{"compound": "Pb2W2N5 (lead tungsten nitride)", "space_group": "C2/m", "method": "PET-OMAD-S (machine-learned potential)", "enthalpy of formation [eV atom⁻¹]": -0.10}
{"compound": "TeSe2", "space_group": "P41212", "method": "HSE12", "lowest photon energy hν with α ≥ 10 μm⁻¹ [eV]": 1.881, "R at 589 nm [%]": 47.79, "index of refraction at 589 nm": 5.099, "optical extinction coefficient at a wavelength of 589 nm": 1.367, "index of refraction at 193 nm": 0.845, "optical extinction coefficient at a wavelength of 193 nm": 1.647}
{"compound": "C22H17N", "space_group": "C2", "system": "external pressure of 2 GPa", "method": "r²SCAN+D3(BJ)", "calculated E_g (direct) [eV]": 2.880}
{"compound": "CH5NSe2", "space_group": "Pc", "system": "at 4 GPa", "method": "HISS", "calculated E_g (direct) [eV]": 1.916}
{"compound": "SrCaSnGeSe4", "space_group": "P1", "method": "DFT-PBEsol", "remark": "doubtful: it relaxed to a cell whose proportions differ from the given one's by over 8%", "calculated electronic band gap [eV]": 1.26}
{"compound": "MgSnSTe", "space_group": "Amm2", "method": "rVV10+SOC", "D(E) averaged from about 0.2 eV below to about 0.2 eV above E_F [states/eV per atom]": 0.045}
{"compound": "intermetallic RuNiCu", "space_group": "Imm2", "system": "external pressure of 10 GPa", "method": "DFT (LDA)", "calculated electronic band gap [eV]": 0.00}
{"compound": "intermetallic CoPtAgCu", "space_group": "Pmm2", "system": "cell parameters taken from CoNiAgCu", "method": "DFT (r2SCAN)", "D(E) averaged from about 0.2 eV below to about 0.2 eV above E_F [states/eV per atom]": 0.487, "Fermi velocity averaged over the Fermi surface [10⁵ m/s]": 5.050, "spin polarization P close to the Fermi level [%]": -36.75, "G_H [GPa]": 71.45, "E_Hill [GPa]": 197.6, "maximum spin magnetic moment on a single atom [μ_B]": 2.030}
{"compound": "Ga4PAsSb2", "space_group": "Cm", "method": "PET-OMat-S (machine-learned potential)", "Debye temperature derived from elastic moduli [K]": 281.6}
{"compound": "intermetallic Ni7Pt2", "space_group": "P-31m", "method": "DFT-PBEsol", "enthalpy of formation [eV atom⁻¹]": 0.00}
{"compound": "BaMnAl6", "space_group": "P4/mmm", "method": "DFT (r2SCAN)", "incompressibility [GPa]": 61}
{"compound": "intermetallic TaTiMo5Pd", "space_group": "Immm", "method": "DFT (r2SCAN)", "volume [Å³ per atom]": 15.8}
{"compound": "LaPdZn2Si (lanthanum palladium zinc silicide)", "space_group": "Imm2", "method": "DFT (r2SCAN)", "enthalpy of formation [eV atom⁻¹]": -0.66}
{"compound": "Hf8Cr", "space_group": "I4/mmm", "method": "DFT-PBEsol", "remark": "doubtful: the cell is unstable against strain in DFT", "stiffness matrix element C11 [GPa]": -22.48, "stiffness matrix element C12 [GPa]": 245.3, "stiffness matrix element C13 [GPa]": 88.43, "stiffness matrix element C33 [GPa]": 151.6, "stiffness matrix element C44 [GPa]": 47.38}
{"compound": "KRuO3 (potassium ruthenium oxide)", "space_group": "P2_1/c", "method": "hybrid DFT (HSE06)", "magnetization M [Bohr magnetons per atom]": 0.20}
{"compound": "C6H4N2Se", "space_group": "P2_1/c", "system": "external pressure of 6 GPa", "method": "DD-RSH-CAM", "calculated electronic band gap [eV]": 4.81}
{"compound": "Ba5SnS6 (barium tin sulfide)", "space_group": "C2/m", "system": "under biaxial strain of +3% in the (100) plane, other dimensions fixed", "method": "hybrid DFT (HSE06)", "remark": "doubtful: two programs disagree under PBEsol", "E(ε) − E(0) [meV atom⁻¹]": 17.69}
{"compound": "As3N5", "space_group": "C2/c", "system": "external pressure of 20 GPa", "method": "DFT-PBEsol", "calculated electronic band gap [eV]": 1.04}
{"compound": "intermetallic Ba4Pd2Au", "space_group": "R-3m", "method": "PET-OMAD-S (machine-learned potential)", "incompressibility [GPa]": 30}
{"compound": "Pb2SiGe2", "space_group": "Cm", "system": "-1% uniaxial strain along [100]", "method": "DFT (r2SCAN)", "volume [Å³ per atom]": 28.6}
{"compound": "WCo2Ni", "space_group": "P4/mmm", "method": "r²SCAN+rVV10", "remark": "doubtful: the average over energy may be far from the value at the Fermi level itself, and can even change the other way", "D(E) averaged from about 0.2 eV below to about 0.2 eV above E_F [states/eV per atom]": 0.513}
{"compound": "Zr2AuAg", "space_group": "Pmma", "method": "DFT (r2SCAN)", "cell parameter a [angstrom]": 4.963, "unit-cell edge length b [angstrom]": 4.962, "lattice constant c [angstrom]": 6.475, "mass per unit volume [g/cm³]": 10.15, "mean nearest-neighbour (NN) spacing [angstrom]": 2.878}
{"compound": "intermetallic Co2NiPtAl4", "space_group": "Pmm2", "method": "HISS", "calculated electronic band gap [eV]": 0.00}
{"compound": "intermetallic WAu3", "space_group": "Pmmn", "system": "-0.75% uniaxial deformation along [010]", "method": "OFR2", "D(E) averaged from about 0.2 eV below to about 0.2 eV above E_F [states/eV per atom]": 1.082, "E(ε) − E(0) [meV atom⁻¹]": 0.424, "applied uniaxial stress (σ > 0 for tension) [GPa]": -1.023}
{"compound": "NbI5", "space_group": "P-1", "method": "r²SCAN+D3(BJ)", "volume [Å³ per atom]": 39.0, "measured": "volume = 37.95 Å³/atom (diffraction)"}
{"compound": "PbO", "space_group": "P63mc", "method": "r²SCAN+rVV10", "calculated electronic band gap [eV]": 1.81, "measured": "PbO (tetragonal, P4/nmm): band gap = 1.9 eV (indirect)"}
{"compound": "intermetallic TiCu2Al", "space_group": "P4/mmm", "method": "DFT-PBEsol", "volume [Å³ per atom]": 13.4, "measured": "TiCu2Al (Fm-3m): volume = 13.66 Å³/atom (diffraction)"}
{"compound": "Mg2Cd3Se3Te2", "space_group": "R3m", "method": "DFT (r2SCAN)", "calculated E_g (direct) [eV]": 0.856}
{"compound": "Bi3CuSiSe7", "space_group": "P6_3", "method": "hybrid DFT (HSE06)", "calculated E_g (direct) [eV]": 1.863}
{"compound": "Ni2In-type MnFeGe", "system": "+3% uniaxial deformation along [1-100]", "method": "DFT-PBEsol", "volume [Å³ per atom]": 11.9}
{"compound": "TiTlBr6", "space_group": "R-3", "system": "on the lattice of TiInBr6", "method": "hybrid DFT (HSE06)", "calculated electronic band gap [eV]": 0.00}
{"compound": "C22H14N2O2S", "space_group": "C2/c", "system": "+0.8% biaxial strain in the (100) plane", "method": "DFT (LDA)", "calculated E_g (direct) [eV]": 1.611}